DFT results

formula; space group; case; expt.; functional; remark; result
orthorhombic Al3InNSb3; Pmm2; -; -; SOGGA11; -; lowest Γ-point phonon frequency excluding acoustic modes (imaginary reported as negative) -26.78 cm⁻¹
CaSnC2O6; R-3; -; -; SCAN; -; me* 1.19 mₑ
SrAl2; P6/mmm; -; -; PET-OMAD-S (machine-learned potential); doubtful: it relaxed to a cell whose proportions differ from the given one's by over 8%; K0 33 GPa
tetragonal CoS2Zn; P-4m2; -; -; HSE12s; -; magnetization M 0.0 Bohr magnetons per atom
orthorhombic Al5CoCu2NiRu; Amm2; under uniaxial strain of -3.6% in the [001] direction; -; rev-vdW-DF2; -; magnetization M 0.0 Bohr magnetons per atom
monoclinic Al8AsN2P3Sb2; C2; lattice parameters set to Ga8N2AsP3Sb2 values; -; GW (G0W0@HSE06); -; calculated bandgap 1.8 eV
pyrochlore Bi2O7Sn2; -; -; -; r²SCAN; -; "lowest photon energy hν with α ≥ 10 μm⁻¹ 4.005 eV; 589 nm reflectivity 17.20 %; n at 589 nm 2.417; optical extinction coefficient at a wavelength of 589 nm 0.000; n at 193 nm 2.073; optical extinction coefficient at a wavelength of 193 nm 2.015"
rhombohedral Hg2Mg3SeTe4; R3m; -2% isotropic strain within the (0001) plane; -; MACE-MPA-0+D3(BJ) (machine-learned potential); -; mean atomic volume 32 Å^3/atom
Ag2CuGeSe4; I-4; -; -; r²SCAN; -; mean atomic volume 24 Å^3/atom
tetragonal HfSeSi; P4/nmm; -; volume 18.27 Å³/atom (diffraction); r²SCAN; -; mean atomic volume 18 Å^3/atom
trigonal AgCo3Ir2; P3m1; -; -; WC; doubtful: it includes the strain energy of another functional's geometry; ΔEf 0.2 eV atom⁻¹
tetragonal LiNaRaSe4Sn; I-4; -; -; GGA-PBEsol; -; median photon energy of the optical transitions 4.960 eV
tetragonal Al2Fe3Ti; P4/mmm; -; -; GGA-PBEsol; -; "elastic constant C13 132.4 GPa; elastic constant C33 314.4 GPa; elastic constant C44 111.7 GPa; largest single-site spin moment (m_max) 0.935 μB; magnetocrystalline anisotropy energy (positive for an easy axis) 0.010 meV per atom; magneto-crystalline anisotropy energy (MAE) per volume (positive values favour an easy axis) 0.138 MJ/m³"
monoclinic Co2CuVZr2; P21/m; -; -; GGA-PBEsol; -; ΔEf -0.3 eV atom⁻¹
tetragonal BrH4InNa2O4; P4/nmm; lattice parameters set to Na2H4InO4Cl values; -; HSE; -; calculated bandgap 4.8 eV
monoclinic C3H5ClN2Se; P21/c; -; -; rVV10; -; ΔEf -0.1 eV atom⁻¹
trigonal Al3Ga3N4P2; P3m1; under uniaxial strain of -3% in the [11-20] direction; -; r²SCAN; -; "density of states within about 0.4 eV of the Fermi energy 0.056 states/eV per atom; energy relative to the unstrained structure 8.526 meV per atom; uniaxial stress σ (positive in tension) -6.740 GPa"
trigonal BaMoO6Sb; P312; -; -; PET-OMat-S (machine-learned potential); without LO-TO splitting; highest Γ-point phonon frequency 684 cm⁻¹
trigonal Mn8MoW3; P3m1; -; -; r²SCAN; -; mean atomic volume 12 Å^3/atom
MgTiTe2; P63/mmc; -; -; AM05; doubtful: the gap is so narrow that the bands may be crossed or inverted; calculated direct band gap 0.172 eV
monoclinic CaCu2Mg2N6Si2Sr; C2; -; -; HSE; -; average Cu-site bond length (3 nearest neighbors) 2.147 angstrom
rhombohedral Lu2S3; R-3m; -; -; MS1; -; calculated direct band gap 3.024 eV
TiRhCoCd; F-43m; -; -; r²SCAN; -; "lattice constant a 6.130 angstrom; ρ 9.288 g/cm^3; mean NN distance 2.654 angstrom"
trigonal Pb2S5Se3W2; P3m1; 0.5 GPa; -; HSE; -; density of states within about 0.4 eV of the Fermi energy 0.247 states/eV per atom
tetragonal Al4Rh5Tl; P4/mmm; strained +2.4% in shear between [100] and [001]; -; PET-OMAD-S (machine-learned potential); -; "energy relative to the unstrained structure 1.570 meV per atom; stress in shear 1.500 GPa"
Fe3CoN4; P-43m; +1% biaxial strain in the (001) plane; -; r²SCAN; -; "ρ 6.248 g/cm^3; mean NN distance 1.822 angstrom; min. Fe–1NN distance 1.817 angstrom; maximum distance from Fe to its first-shell neighbors 1.819 angstrom; out-of-plane strain ε⊥ for the (001) orientation -1.283 %"
monoclinic As2Te5; C2/m; -; -; rev-vdW-DF2; -; mean atomic volume 31 Å^3/atom
Cd2Hg2Se3S; Pm; -; -; SevenNet-0 (machine-learned potential); -; ΔEf -0.4 eV atom⁻¹
orthorhombic Ca2HfIr4Nb3; C222; 2 GPa; -; MGGAC; -; density of states within about 0.2 eV of the Fermi energy 0.363 states/eV per atom
stannite Cu2GeHgS4; -; -2% isotropic strain within the (100) plane; unstrained Cu2GeHgS4 (I-42m): volume 19.84 Å³/atom (diffraction); GGA-PBEsol; -; mean atomic volume 19 Å^3/atom
tetragonal AuIn6NiPd4; I4/mmm; -; -; GGA-PBEsol; -; K0 127 GPa
monoclinic HfNbS4; P2/m; -; -; HSE06+D3(BJ); -; ΔEf -1.5 eV atom⁻¹